v2-sregTM predicts that CaPtSn (P4/nmm, No. 129) has a DOS near E_F (about ±0.2 eV) of 0.586 states/eV per atom.
r²SCAN predicts that SbSrTi (I4/mmm, No. 139) (remark: doubtful: a missing or small moment may come from starting with too little spin, or none) has a DOS near E_F (about ±0.2 eV) of 0.944 states/eV per atom.
PET-OMat-S (machine-learned potential) predicts that Ag4Al (Cmmm, No. 65) has a polycrystalline shear modulus in the Voigt-Reuss-Hill approximation of 20.70 GPa, a VRH-averaged elastic modulus E of 56.93 GPa, a Voigt-Reuss-Hill Poisson ratio ν_VRH of 0.375, a polycrystalline longitudinal sound velocity of 3.579 km s⁻¹, an isotropic aggregate V_S of 1.599 km s⁻¹ and a Debye temperature Θ_D from the average sound velocity of 202.0 K.
GGA-PBEsol gives Ag2In2SSe4Zn (Cm, No. 8) (remark: without LO-TO splitting) a maximum zone-center phonon frequency (no LO-TO splitting) of 321 cm⁻¹.
HSE12 predicts that Ta5Rh (P4/mmm) has a lowest Γ-point phonon frequency excluding acoustic modes (imaginary reported as negative) of 76.90 cm⁻¹.
HSE gives GeSc2Si2 (P4/mbm, No. 127) (remark: doubtful) a DOS near E_F (about ±0.2 eV) of 0.317 states/eV per atom.
GGA-PBEsol gives PSr2 (Pnnm, No. 58) a DOS near E_F (about ±0.2 eV) of 0.973 states/eV per atom, a polarization-averaged intraband plasma energy of 2.167 eV and a bulk resistivity × MFP, directional mean of 28.59 10⁻¹⁶ Ω m².
rSCAN gives BaCu (R-3m, No. 166) a ΔH_f of -0.04 eV atom⁻¹.
DFT-LDA predicts that AlAs4In3 (P3m1, No. 156) (+1.5% equibiaxial strain in (0001)) has a lowest Γ-point phonon frequency excluding acoustic modes (imaginary reported as negative) of 36.57 cm⁻¹.
mBEEF predicts that BaCaSe4Sr2 (P2/m, No. 10) has a cell volume per atom of 31.8 A^3/atom.
GGA-PBEsol predicts that O5SiV2 (I4_1/amd, No. 141) has a B_0 of 199 GPa.
GGA-PBEsol gives MoCuAl2 (P4/mmm) a DOS near E_F (about ±0.2 eV) of 0.635 states/eV per atom, a mean Fermi speed of 3.253 10⁵ m/s, a spin polarization around the Fermi energy of 4.47 %, a polycrystalline shear modulus in the Voigt-Reuss-Hill approximation of 80.60 GPa, a VRH-averaged elastic modulus E of 207.4 GPa and a single-crystal elastic constant C11 of 221.6 GPa.
mBEEF predicts that MgSb2Sr2 (Cmc2_1, No. 36) has a cell volume per atom of 34.5 A^3/atom.
GGA-PBEsol gives GeSi3Sn6 (R3m, No. 160) (+1% strain applied along the [11-20] axis) (remark: without LO-TO splitting) a maximum zone-center phonon frequency (no LO-TO splitting) of 354 cm⁻¹.
HSE predicts that B2CoNi (Amm2, No. 38) (12 GPa) has a calculated band-gap energy of 0.00 eV.
GGA-PBEsol predicts that Pb5SSe2Te2 (R3m) has a lowest Γ-point phonon frequency excluding acoustic modes (imaginary reported as negative) of 30.14 cm⁻¹, an orientation-averaged phonon thermal conductivity at room temperature of 1.110 W m⁻¹ K⁻¹, a κ_L perpendicular to c at room temperature of 1.088 W m⁻¹ K⁻¹, a c-axis component of the lattice thermal conductivity tensor at room temperature of 1.153 W m⁻¹ K⁻¹ and a direction-averaged lattice contribution to the thermal conductivity at room temperature with every element isotopically pure of 1.111 W m⁻¹ K⁻¹.
GGA-PBEsol predicts that GaOSc3 (P6_3/mmc, No. 194) (remark: doubtful: the average over energy may be far from the value at the Fermi level itself, and can even change the other way) has a DOS near E_F (about ±0.2 eV) of 1.039 states/eV per atom.
TM predicts that Hf2PdPt (Cmmm, No. 65) has a DOS near E_F (about ±0.2 eV) of 0.895 states/eV per atom and a mean Fermi speed of 5.280 10⁵ m/s.
PET-OMat-S (machine-learned potential) gives Hf2N3V (Immm, No. 71) a ΔH_f of -1.54 eV atom⁻¹.
AM05 predicts that CaN2Zr (R-3m, No. 166) (+0.5% equibiaxial strain in (0001)) has a cell volume per atom of 13.1 A^3/atom.
EAM (force field) gives B19 AuTi martensite (-1% equibiaxial strain in (100)) a cell volume per atom of 17.7 A^3/atom. Experiment gives unstrained AuTi (Pm-3m) a volume of 17.23 Å³/atom (diffraction).
GGA-PBEsol predicts that B2InP2Sb (P3m1, No. 156) has a cell volume per atom of 17.9 A^3/atom.
HSE06+BSE predicts that As4BrKO6 (P6/mmm, No. 191) (fixed KAs4O6Cl cell) has a lowest direct exciton binding energy of 0.757 eV, a photon energy of the first optically allowed exciton resonance of 3.803 eV and an index of refraction n at a wavelength of 589 nm accounting for electron-hole attraction of 2.143.
HSE gives Al2Hf6Pt (P-62m, No. 189) (8 GPa) a cell volume per atom of 19.2 A^3/atom.